Computed values

PBEsol predicts that hcp Co (space group P63/mmc, hexagonal) has a spin polarisation of the electronic states near the Fermi level of -46.92 % and a largest atomic spin magnetic moment of 1.580 μB. In the lab, it shows an ordered moment of 1.71 μB (powder, for Co).

PET-OMAD-S (machine-learned potential) predicts that Sn4Ge3C (space group P-43m) has an E_f of 0.33 eV per atom.

revPBE gives the Ga3As2Sb (010) surface (space group Imm2, orthorhombic) (thickness t = 12.3 Å) a CBM depth below vacuum of 3.68 eV.

PBEsol predicts that H substituting for O in K2NiO2 (space group I4/mmm) (under -1% of biaxial strain in the (001) plane, 1 in 10) has a net spin magnetisation per cell of 9 μB and a largest atomic spin magnetic moment of 1.189 μB.

PBE predicts that wurtzite CdS (space group P63mc) has a cell length a of 4.196 Å, a lattice parameter c of 6.829 Å, a calculated density of 4.607 g/cc, a mean nearest-neighbor separation of 2.565 Å and a min. internuclear distance of 2.565 Å. Experimentally, it has a = 4.135, c = 6.749 Å (wurtzite, 298 K) and a density of 4.82 g/cm³ (greenockite, hexagonal).

r2SCAN predicts that rock-salt InN (space group Fm-3m) has a cell length a of 4.655 Å, a calculated density of 8.482 g/cc, a mean nearest-neighbor separation of 2.328 Å and an average distance from In to its 6 nearest neighbors of 2.328 Å. In experiments on InN (hexagonal, P63mc), the density is 6.88 g/cm³ (298 K).

PBE gives BaSrSbVO6 (space group Pm, monoclinic) a calculated density of 4.674 g/cc, a mean nearest-neighbor separation of 2.010 Å, a cell length a of 3.973 Å, a lattice parameter b of 6.311 Å, a lattice parameter c of 7.256 Å and a conventional-cell β of 105.4 deg.

HSE06@PBE gives an ultrathin sheet of 3R-MoS2 (space group R3m, rhombohedral) (2-layer) a calculated minimum vertical band gap of 2.359 eV.